Calculated properties

Within HSE12s, Al6Co5 (space group Immm) (uniaxial strain ∥ [100]: +1.6%) is found to have a calculated Eg of 0.00 eV.
Within MACE-MPA-0 (machine-learned potential), Ag7Cu (space group Fm-3m) is found to have a Hill-averaged shear modulus GH of 27.86 GPa, a VRH Young's modulus of 75.49 GPa, an elastic modulus C11 of 105.8 GPa, an elastic modulus C12 of 76.94 GPa, an elastic modulus C44 of 43.22 GPa and a Poisson's ratio from the Hill-averaged bulk and shear moduli of 0.355.
Within TASK, CuCrS2 (space group P63/mmc) is found to have a total magnetic moment per atom of 0.75 μB/atom.
Within HSE06+D3, elemental nitrogen (space group P63/mmc) (under 1.5 GPa) is found to have a strong optical absorption onset E_onset at 10 μm⁻¹ of 9.841 eV, a R(589 nm) of 2.828 %, a refractive index at a wavelength of 589 nm of 1.404, an Im(ñ) at 589 nm of 0.000, a refractive index at a wavelength of 193 nm of 1.490 and an Im(ñ) at 193 nm of 0.000. When N2 (solid) at ambient pressure is measured, the refractive index is 1.22 (4 K).
Within rev-vdW-DF2, V2TiS6 (space group P-31m) is found to have an atomic volume of 17.3 Å³/atom.
LuCs3F6 (space group Fm-3m) (in the unit cell of Cs3ScF6) was studied in HSE06, where its calculated Eg equals 7.66 eV.
SnGeSeTe (space group R3m) ((10-10) in-plane biaxial strain of +2%, no out-of-plane cell relaxation) was studied in LDA, where its calculated Eg equals 0.38 eV.
Within r2SCANh, HfCdF6 (space group P4/mmm) (P4/mmm chemical order, 67% hetero-pairs) (remark: doubtful: it includes the strain energy of another functional's geometry) is found to have an energy relative to the ordered Fm-3m structure of 65.29 meV per atom.
Within GAM, Ga2BN3 (space group Imm2) (under 2.5 GPa) (remark: without LO-TO splitting) is found to have a highest optical phonon frequency at Γ of 872 1/cm.
Zn5Zr4Hf (space group P4/mmm) (uniaxial strain ∥ [100]: +1.6%) was studied in r2SCAN, where its atomic volume equals 18.3 Å³/atom.
BaCa5ZrO8 (space group Immm) (on the lattice of BaSr5ZrO8) was studied in PBEsol, where its me* equals 0.44 mₑ.
Within PBEsol, Pb3Si3N8 (space group P-6) is found to have a softest optical mode frequency at q = 0 (negative if unstable) of -203.4 1/cm.
CuAg (space group P4/mmm) (uniaxial strain ∥ [110]: -1.5%) was studied in r2SCAN+D3(BJ), where its electronic DOS in a window of about ±0.2 eV centered on the Fermi energy equals 0.277 states/eV per atom and its Fermi-surface average of vF equals 10.46 10⁵ m/s.
Within PBEsol, SnPt2Zr (space group P42/mmc) is found to have an atomic volume of 18.5 Å³/atom.
U2Pd2Sn (space group P4/mbm) was studied in PBEsol+SOC, where its electronic DOS in a window of about ±0.2 eV centered on the Fermi energy equals 2.530 states/eV per atom, its maximum site-projected spin moment equals 1.585 μ_B and its largest magnitude of the atomic orbital moment μL equals 2.303 μ_B. Experimentally, U2Pd2Sn (P4/mbm) has an ordered moment of 1.89 μB (for U).
Ga4C3 (space group R-3m) was studied in PBEsol, where its atomic volume equals 12.3 Å³/atom.